Calculations on AgMg2InSe4 (space group Pmn21) with r2SCAN yield a density of 4.49 g/cm³, an energy above competing phases of 7 meV/atom and a cohesive energy of 3.35 eV/atom.
With r2SCAN, we obtain for Sr2InRuO6 (strontium indium ruthenium oxide) (space group C2/m) a bulk modulus of 160 GPa.
Calculations on LiTiO2 (lithium titanium oxide) (space group I41/amd) with r2SCAN yield a shear modulus of 126 GPa and a Young's modulus of 304 GPa.
With r2SCAN, we obtain for the (011) face of Ca2GaSnN (calcium gallium tin nitride) (space group P21/m) a surface energy of 0.65 J/m2.
Calculations on the (112) surface of LaMg8Al4 (space group I4/mmm) with r2SCAN yield a work function of 3.64 eV.
Calculations on Bi2Sn2Se5 (bismuth tin selenide) (space group P-3m1) with HSE06 (remark: without spin-orbit coupling) yield a calculated band gap of 0.41 eV.
Calculations on the (001) surface of Sr6P3N (space group P21/c) with r2SCAN (remark: may be polar) yield a surface energy of 0.76 J/m2.
Calculations on TaNi2 (space group I4/mmm) with r2SCAN yield a volume of 12.9 Å³/atom. Experiment gives it a volume of 13.11 Å³/atom (diffraction).
Calculations on Bi31FeO32Se16(102) (space group P4mm) with r2SCAN yield a surface energy of 0.47 J/m2.
With r2SCAN+rVV10, we obtain for ZrFeSi (zirconium iron silicide) (space group Pnma) (no spin) a formation energy of -0.65 eV/atom.
Calculations on the (010) face of Sn3S (tin sulfide) (space group Pmm2) with r2SCAN (remark: on the SnS side of (010), nearest to Sn) yield an energy of CO2's fragments side by side in r2SCAN of 0.93 eV.
Calculations on Sr3AlSb3 (strontium aluminum antimonide) (space group Cmce) with r2SCAN+rVV10 yield a density of 4.56 g/cm³, an energy above competing phases of -25 meV/atom and a cohesive energy of 3.64 eV/atom. When it is measured, the density is 4.68 g/cm³ (orthorhombic, directly measured density).
With r2SCAN, we obtain for ZrRh7 intermetallic (space group Fm-3m) a volume of 14.4 Å³/atom.
Calculations on NiIrP (nickel iridium phosphide) (space group F-43m) with r2SCAN yield a shear modulus of 69 GPa and a Young's modulus of 189 GPa.
With HSE06, we obtain for AsIn3S2 (space group Pmma) a calculated band gap of 1.21 eV.
With r2SCAN, we obtain for AgInAl4Se8 (silver indium aluminum selenide) (space group C2) a density of 4.43 g/cm³, an energy above competing phases of 0 meV/atom and a cohesive energy of 3.73 eV/atom.
Calculations on the (10-10) face of akimotoite (MgO3Si) (space group R-3) with r2SCAN yield a surface energy of 1.41 J/m2.
Calculations on the (10-10) face of Nb7S8 (niobium sulfide) (space group P3m1) with r2SCAN yield a surface energy of 1.10 J/m2.
Calculations on Ba5O2Sb2(100) (space group Pnma) with r2SCAN yield a surface energy of 0.48 J/m2.
Calculations on the (001) surface of orthorhombic Ba2SiO4 (space group Pnma) with G0W0 from r2SCAN, with the vacuum from r2SCAN yield an electron affinity by G0W0 at the most stable face of -1.63 eV and an ionisation energy by G0W0 at the most stable face of 5.85 eV.
Calculations on O3PdS(100) (space group P21/m) with r2SCAN (remark: on (100), next to Pd) yield a barrier to splitting gaseous H2 in r2SCAN of 1.325 eV, an energy of H2's fragments side by side in r2SCAN of 1.19 eV and a transition-state energy for splitting H2 in r2SCAN of 1.33 eV.
With HSE06, as a correction to r2SCAN+rVV10, we obtain for stannite CdCu2SiTe4(001) (space group I-42m) an ionisation energy by HSE06 of 4.94 eV and an electron affinity by HSE06 at the most stable face of 3.65 eV.
With r2SCAN, we obtain for Ag2GeO3 (space group P212121) an energy of the cheapest swap of two unlike atoms of 3.86 eV.
With r2SCAN, we obtain for the (100) face of TmCu4Al8 intermetallic (space group I4/mmm) an adsorption energy of F by r2SCAN of -2.113 eV.
With derived from HSE06, and from the study of self-trapping (r2SCAN, with the carrier's self-interaction removed), with any spin-orbit correction, we obtain for Mg2O5Te (space group Cmcm) a calculated band gap, with any spin-orbit shift, less the depth of the self-trapped hole's level of 1.95 eV.
Calculations on an isolated Pt impurity in ordered Hf1.5Zr0.5N (space group C2/m) with r2SCAN yield a heat of solution of Pt of 0.33 eV, a heat of solution of Pt at saturation of 2.96 eV and a change of volume by one atom of Pt of 19.6 Å³.
Calculations on B2Ge4Ni9(110) (space group I-42m) (no spin) with r2SCAN yield a work function of 4.92 eV.
With r2SCAN+rVV10, we obtain for interstitial Zn (Zn_i) in ordered Hg0.2Cd0.8Te (space group R3m) (remark: with one Hg atom pushed out of its site, may include the filling of a band, with the framework broken) a binding energy of one added Zn atom of -0.88 eV.
Calculations on double perovskite MgNd2O6Ti(11-3) with r2SCAN yield a surface energy of 1.34 J/m2.
With HSE06, we obtain for Lu2Zr2O7 (space group C2/m) a calculated least direct gap of 5.94 eV and a calculated band gap with spin-orbit coupling of 5.81 eV.
With r2SCAN, we obtain for a dilute Ta solute in Ru2B3 (space group P63/mmc) a heat of solution of Ta on Ru's site of -0.46 eV, a heat of solution of Ta on Ru's site at saturation of 1.51 eV, a change of volume by one atom of Ta on Ru's site of 4.4 Å³ and a binding energy of Ta on Ru's site with a vacancy of 0.00 eV.
Calculations on Ca16O32Si7Ti(001) (space group P1) with r2SCAN yield a surface energy of 1.01 J/m2.